First-principles data

RbPbH2 (C2); hybrid DFT (HSE06); computed smallest direct gap: 2.159 eV; hole effective mass (harmonic mean over directions): 1.230 m0
NaBrF2 (P63/mmc), -1% uniaxial strain parallel to [0001]; hybrid DFT (HSE06); computed smallest direct gap: 3.244 eV
Ga2Cu2Se3Te (C2), +3.6% shear deformation between [100] and [010]; DD-r2SCANH+SOC; computed smallest direct gap: 1.095 eV
BNbO4 (I-4), lattice fixed to that of BVO4; HSEsol; computed smallest direct gap: 6.197 eV
ordered Cd0.5Hg0.5Te (R3m); HISS; computed smallest direct gap: 0.867 eV
ZrZnCu2Se4 (I-42m), +1.5% shear deformation between [001] and [100]; GLLB-SC; computed smallest direct gap: 1.953 eV
Ba2MgCdZn2Se6 (C2/m), +1.6% biaxial strain in the (010) plane, other dimensions held; hybrid DFT (HSE06); computed smallest direct gap: 2.823 eV
chalcopyrite silver aluminum sulfide; DFT (LDA); computed smallest direct gap: 1.761 eV [lab value: band gap 3.13 eV (single crystal, room-temperature gap)]
inverse spinel magnesium orthostannate (Imma); DFT (LDA); computed smallest direct gap: 2.586 eV
TaScBa2O6 (P4/mmm); SOGGA; computed smallest direct gap: 2.821 eV [lab value: TaScBa2O6 (Fm-3m): band gap 4.66 eV (powder, diffuse reflectance)]
CdZnGe2P3As (P1), lattice fixed to that of ZnCdSi2P3As; r2SCAN+rVV10; computed smallest direct gap: 1.407 eV
CsK3AuCl3 (Pm-3m), +3% biaxial strain in the (111) plane, other dimensions held; hybrid DFT (HSE06); computed smallest direct gap: 4.593 eV
rhombohedral sulfur, at 2 GPa; HISS; computed smallest direct gap: 3.610 eV
In2RbClBr2 (I4/mmm), lattice fixed to that of KIn2ClBr2; hybrid DFT (HSE06); computed smallest direct gap: 2.394 eV
SbInS3 (R3c); HSE12s; computed smallest direct gap: 1.881 eV
Cd3Hg2S5 (R3m), -3% uniaxial strain along [0001]; CAM-B3LYP; computed smallest direct gap: 3.622 eV; strain energy: 5.675 meV atom⁻¹; σ (uniaxial, tension positive): -2.296 GPa